{"formula": "double perovskite FeMn2ReO6", "xc": "r²SCAN", "largest local spin magnetic moment μ_spin [μ_B]": 4.470, "experimental value": "ordered moment 4.86 μB (for Fe, 1.5 K, neutron powder diffraction)"}
{"formula": "Sc2PbS4", "sg": "No. 62", "case": "biaxially strained by -1.2% in the (001) plane", "xc": "PBEsol", "remark": "doubtful", "reciprocal of the direction-averaged inverse hole effective mass [m_0]": 0.619}
{"formula": "ZrMn6Al3As3", "sg": "No. 187", "case": "+4.5% biaxial (0001) strain at constant perpendicular cell length", "xc": "PBE", "DOS near EF (about ±0.4 eV) [states/eV per atom]": 0.540, "spin polarisation near the Fermi level [%]": -8.73, "largest local spin magnetic moment μ_spin [μ_B]": 2.202}
{"formula": "MgInAlO4", "sg": "No. 74", "case": "biaxially strained by -0.75% in the (001) plane", "xc": "r²SCAN", "calculated VBM–CBM gap [eV]": 3.45}
{"formula": "tetragonal perovskite barium titanate", "case": "+3% biaxial (100) strain at constant perpendicular cell length", "xc": "LDA", "min. optical phonon freq. at Γ (imag. as negative) [cm⁻¹]": -237.2}
{"formula": "Ga2SeS", "sg": "P-6m2", "case": "-1% biaxial strain in the (0001) plane", "xc": "PBE+D3(BJ)", "lattice parameter a [Å]": 3.645, "c [Å]": 15.70, "density [g/cc]": 4.604, "mean nearest-neighbor separation [Å]": 2.398, "minimum first-shell distance around S [Å]": 2.358, "longest S–X distance (X = first-shell neighbor) [Å]": 2.358}
{"formula": "Co2PtPdNi4", "sg": "No. 47", "xc": "EAM (force field)", "Hill-averaged shear modulus GH [GPa]": 60.81, "E_Hill [GPa]": 164.6, "Poisson's ratio (Voigt–Reuss–Hill average)": 0.353, "polycrystalline longitudinal sound velocity [km s⁻¹]": 4.831, "polycrystalline shear wave velocity [km s⁻¹]": 2.303, "Debye temperature ΘD from the average sound velocity [K]": 338.3}
{"formula": "GeTiO3", "sg": "No. 148", "xc": "GW (G0W0 from PBE)", "calculated min. direct gap [eV]": 3.117}
{"formula": "Si2GeN4", "sg": "No. 11", "xc": "PBEsol", "effective mass of electrons [m_0]": 0.43}
{"formula": "Ca2YInSe5", "sg": "No. 36", "xc": "MACE-MPA-0 (machine-learned potential)", "remark": "without LO-TO splitting", "highest Γ-point phonon frequency [cm⁻¹]": 267}
{"formula": "ZnSe", "sg": "P63/mmc", "xc": "PBE+D3(BJ)", "V/N [A^3/atom]": 18.6, "experimental value": "ZnSe (F-43m): volume 22.55 Å³/atom (diffraction)"}
{"formula": "manganese monosilicide", "sg": "No. 198", "case": "constrained to the MnGe lattice", "xc": "PBEsol", "remark": "doubtful", "DOS near EF (about ±0.2 eV) [states/eV per atom]": 0.784}
{"formula": "CoNi3Si8", "sg": "No. 12", "case": "+2% biaxial (100) strain at constant perpendicular cell length", "xc": "r²SCAN", "DOS near EF (about ±0.4 eV) [states/eV per atom]": 0.190}
{"formula": "ordered CdS0.25Se0.25Te0.5", "sg": "No. 6", "case": "under uniaxial strain of -0.5% in the [010] direction", "xc": "PBE", "lattice parameter a [Å]": 7.326, "cell length b [Å]": 4.447, "c [Å]": 7.759, "density [g/cc]": 5.359, "mean nearest-neighbor separation [Å]": 2.667, "minimum first-shell distance around Te [Å]": 2.796}
{"formula": "iron selenide", "sg": "No. 194", "case": "spin-restricted", "xc": "PBEsol", "V/N [A^3/atom]": 13.8, "experimental value": "FeSe (P63/mmc): volume 17.02 Å³/atom (diffraction)"}
{"formula": "Cu4GaNbO8", "sg": "No. 119", "xc": "PBEsol", "formation energy per atom [eV per atom]": -1.22}
{"formula": "Tl4GeSnF12", "sg": "P-3m1", "xc": "MACE-MPA-0 (machine-learned potential)", "min. optical phonon freq. at Γ (imag. as negative) [cm⁻¹]": -26.02}
{"formula": "Zr6TiGeO16", "sg": "No. 5", "case": "biaxially strained by -1.2% in the (001) plane", "xc": "SevenNet-l3i5+D3(BJ) (machine-learned potential)", "strain-induced change in total energy [meV atom⁻¹]": 1.353, "half-trace of the in-plane stress tensor (compression negative) [GPa]": -1.819}
{"formula": "TiTaO4", "sg": "P-4m2", "xc": "PBE", "density [g/cc]": 7.697, "mean nearest-neighbor separation [Å]": 1.982, "lattice parameter a [Å]": 3.492, "c [Å]": 5.179, "mean distance d_avg of the 4 nearest atoms from the Ti site [Å]": 1.996}
{"formula": "LaYAl2O6", "sg": "I-42m", "case": "-1.2% uniaxial strain along [110]", "xc": "AM05", "calculated VBM–CBM gap [eV]": 3.59}
{"formula": "WMoN2", "sg": "P-6m2", "case": "-1% biaxial strain in the (0001) plane", "xc": "PBE", "relative change in the (0001) interplanar spacing [%]": 0.731}
{"formula": "TaMo3S8", "sg": "No. 187", "case": "biaxially strained by +4.5% in the (0001) plane", "xc": "GFN1-xTB (tight binding)", "remark": "doubtful: it relaxed to a cell whose proportions differ from the given one's by over 8%", "DOS near EF (about ±0.4 eV) [states/eV per atom]": 0.253, "strain-induced change in total energy [meV atom⁻¹]": 39.59, "half-trace of the in-plane stress tensor (compression negative) [GPa]": 7.382}
{"formula": "Hf2CoPtSi4", "sg": "No. 6", "case": "biaxially strained by +3% in the (001) plane", "xc": "MACE-MPA-0 (machine-learned potential)", "remark": "doubtful: it relaxed to a cell whose proportions differ from the given one's by over 8%", "V/N [A^3/atom]": 16.1}
{"formula": "CdSTe4", "sg": "No. 31", "xc": "PBEsol", "DOS near EF (about ±0.4 eV) [states/eV per atom]": 0.546}